Computed values

Zr<sub>4</sub>In<sub>5</sub> (I4/mmm, no. 139) / DFT-r2SCAN / r2SCAN Fermi-surface spread of the superconducting gap Δ<sub>k</sub>, including any spin-orbit correction: 98 % / defect-free London length λ<sub>L</sub>: 86 nm / ξ<sub>clean</sub> (r²SCAN, incl. spin-orbit coupling correction, if any): 35 nm / electron–phonon coupling constant times mean square phonon energy (r2SCAN, including any spin–orbit correction): 143 meV² / logarithmic moment ω<sub>log</sub> of the Eliashberg spectral function at the r2SCAN level, after any spin-orbit correction: 8.9 meV
Cs2In4O7 (P-31m), (11-20) surface / r2SCAN+rVV10 / E<sub>surf</sub>: 1.0 J m⁻²
NdBiO2Cl2 (P4/nmm) / DFT-r2SCAN / mean atomic volume: 19 A^3/atom
PbSn<sub>3</sub>O<sub>8</sub> (P3<sub>2</sub>21, no. 154) / DFT-r2SCAN / energy of the next band above the CBM at the same k-point, relative to the CBM: 1.34 eV / minimum splitting between the top two valence bands near the VBM: 0.01 eV / minimum eigenvalue of the hole effective-mass tensor: 1.64 m_e / splitting between the spin-up and spin-down valence band maxima: 0.00 eV / splitting between the top two valence bands at the VBM: 0.08 eV
Mo3S4 (R-3) / DFT-PBEsol / formation enthalpy: -0.8 eV per atom
Cd<sub>3</sub>ZnSe<sub>4</sub> (P-43m, no. 215) / r2SCAN+rVV10 / formation enthalpy: -0.7 eV per atom
Cu<sub>2</sub>GeTeSe<sub>2</sub> (Cmc2<sub>1</sub>, no. 36) / DFT-HSE06 / optical birefringence at a wavelength of 248 nm based on the HSE06 electronic structure: 0.183 / index of refraction at λ = 248 nm (HSE06): 2.64
tricalcium aluminate (P2<sub>1</sub>, no. 4) / r2SCANh / calculated band gap: 5.7 eV
Ba₂LaRuO₆ (C2/m) / DFT-r2SCAN (remark: without LO-TO splitting) / highest Γ-point phonon frequency: 741 cm-1
Pb<sub>3</sub>TiO<sub>5</sub> (P2<sub>1</sub>, no. 4) / Boltzmann equation in r2SCAN / fractional contribution of intermode tunnelling to κ<sub>ph</sub> at T = 300 K from the phonon Boltzmann equation in r2SCAN: 28.11 % / κ<sub>ph</sub> anisotropy (most conductive over least conductive direction) at T = 300 K in r2SCAN: 1.44 / lattice thermal conductivity along the least conductive direction at 300 K (r2SCAN): 0.88 W/m-K / mean relative phonon linewidth at 300 K (r2SCAN): 5.8 % / direction-averaged lattice contribution to the thermal conductivity at 300 K from Boltzmann transport theory at the r2SCAN level: 1.07 W/m-K
ScIn<sub>3</sub>S<sub>6</sub> (I4<sub>1</sub>/amd, no. 141) / DFT-HSE06 / net magnetization: 0.0 Bohr magnetons per atom
Nb<sub>2</sub>Al (P4<sub>2</sub>/mnm, no. 136) / DFT-r2SCAN / formation enthalpy: -0.3 eV per atom
Sc<sub>4</sub>Sb<sub>3</sub>S (Cmmm, no. 65) / r2SCAN+rVV10 / density: 5.15 g/cc / E<sub>compound</sub> − E<sub>competing</sub> phases: 60 meV per atom / cohesion energy: 4.85 eV per atom / N(E<sub>F</sub>): 0.29 per eV per atom
Tb2SeS (R3m) / anisotropic Eliashberg theory in r2SCAN / r2SCAN superconducting critical temperature from the anisotropic Eliashberg equations: 0.0 K
Hf<sub>3</sub>Si<sub>2</sub> (P4/mbm, no. 127) / r2SCAN+rVV10 / mean atomic volume: 18 A^3/atom
aluminum nitride (F-43m, no. 216) / r2SCAN, from the elastic constants / polycrystalline P-wave velocity V<sub>P</sub>: 10.89 km s⁻¹ / polycrystalline transverse sound velocity: 6.37 km s⁻¹ / Θ<sub>D</sub> (elastic): 943 K [expt.: AlN (P63mc): longitudinal speed of sound 10500 m/s (ceramic), transverse speed of sound 6.4 km/s (from the single-crystal elastic constants); AlN (hexagonal, P63mc): Debye temperature 950 K (from elastic constants, from polycrystalline elastic constants)]